Calculated properties

GGA-PBEsol run on intermetallic LiAg2Cd, (110) slab, t ≈ 9 Å, outermost Cd atoms replaced with Zn finished: calculated band gap = 0.00 eV
LDA run on metallic silver(001) surface, 6.1 Å thick film finished: calculated band gap = 0.00 eV; vs measured: bulk Ag (Fm-3m): band gap 0 eV (a metal, no gap)
r²SCAN run on CoCrS2Br2 (Pmm2), sheet, 1 layer finished: calculated band gap = 0.25 eV
r²SCAN run on TaSiC2(11-20) surface (R3m), 6.4 Å thick film finished: calculated band gap = 0.31 eV
rev-vdW-DF2 run on Sn8SSe5Te2 (Pm) finished: calculated band gap = 0.55 eV
PBE+D3(BJ) run on Ni2SeTe (R3m), sheet, 1 layer finished: calculated band gap = 0.00 eV
HSE06@PBE run on barium phosphide Ba3P4 (Fdd2), (010) surface plane, 4.6 Å thick film finished: calculated band gap = 1.62 eV
LDA run on LiSbTe2 (R-3m) finished: calculated band gap = 0.65 eV
rSCAN run on CdSnAs2 (R-3m), (11-20) surface, 7.9 Å film finished: calculated band gap = 0.00 eV; vs measured: bulk CdSnAs2 (chalcopyrite, I-42d): band gap 0.26 eV (0 K)
GGA-PBE run on intermetallic CoFe, (110) slab, t ≈ 12 Å, outermost Fe atoms replaced with Ti finished: calculated band gap = 0.00 eV
r²SCAN run on indium monoantimonide(110) surface, 13.9 Å thick film finished: calculated band gap = 0.80 eV; vs measured: bulk InSb (ZnS type, F-43m): band gap 0.17 eV (298 K)
HSE06@PBE run on CdGeSe2 (R3m), sheet, 1 layer finished: calculated band gap = 0.86 eV
GGA-PBEsol run on InCl (Cmcm) finished: calculated band gap = 0.72 eV
GGA-PBEsol run on GaAl2N3 (Cmc21), (100) surface, 9.4 Å film finished: calculated band gap = 2.64 eV; vs measured: GaAl2N3 (alloy, P63mc): band gap 4.87 eV (film, optical transmittance and reflectance)
HSE06@PBE run on MgZnSSe (R3m), (11-20) surface, 8.1 Å film finished: calculated band gap = 3.53 eV
r2SCAN+D3(BJ)-ATM run on ditantalum pentoxide (Cm) finished: calculated band gap = 3.60 eV; vs measured: Ta2O5 (phase not stated): band gap 3.85 eV (crystalline)
GGA-PBE run on rock-salt BaSe (Fm-3m), (110) surface, 9.3 Å film finished: calculated band gap = 1.94 eV; vs measured: bulk BaSe (Fm-3m): band gap 3.6 eV
r²SCAN run on GeSc2Te4 (I-4m2) finished: calculated band gap = 0.34 eV
GW (G0W0 from PBE) run on titanium nickel platinum silicide Ti2NiPtSi2 (P-4m2) finished: calculated band gap = 0.79 eV
HSE run on LiBiCl4 (C2/m) finished: calculated band gap = 3.72 eV
r2SCAN+D3(BJ)-ATM run on In3TeSeS (Cm), freestanding sheet, 3-layer finished: calculated band gap = 1.10 eV
r²SCAN run on SnSi2GeO8 (C2) finished: calculated band gap = 4.06 eV
GGA-PBE run on potassium yttrium tetrafluoride(11-20) surface (R-3m), 8.1 Å thick film finished: calculated band gap = 6.38 eV
revPBE+D3(BJ) run on MgZn (Amm2) finished: calculated band gap = 0.00 eV; vs measured: MgZn (phase not stated): band gap 0 eV (metallic, no gap)
GGA-PBEsol run on YLuO3 (P3m1), (11-20) surface, 7.2 Å film finished: calculated band gap = 2.82 eV
GGA-PBE run on sodium lanthanum hafnium oxide NaLaHf2O6 (I-42m) (remark: doubtful) finished: calculated band gap = 4.06 eV
PW91 run on Cu3Au-type Rh3Hf(111) surface, 9.1 Å thick film finished: calculated band gap = 0.00 eV; vs measured: bulk Rh3Hf (Cu3Au type, Pm-3m): band gap 0 eV (a metal, no gap)
LDA run on In5N2P2As(100) surface (I-4m2), 3.9 Å thick film finished: calculated band gap = 0.29 eV
HSE06@PBE run on Hf2S3O(001) surface (P2_1), 13.1 Å thick film finished: calculated band gap = 2.50 eV
GGA-PBEsol run on 2H-copper(I) gallium oxide(10-10) surface, 5.1 Å thick film finished: calculated band gap = 0.83 eV; vs measured: bulk CuGaO2 (phase not stated): optical gap 3.6 eV (direct absorption edge, at F and L points)
PBE0@PBE run on lithium tantalum niobium oxide Li2TaNbO6 (R-3), (11-20) surface plane, 7.7 Å thick film finished: calculated band gap = 5.40 eV
LDA run on silver tetrachloroaluminate (C2/m), freestanding sheet, 1 layer thick finished: calculated band gap = 3.00 eV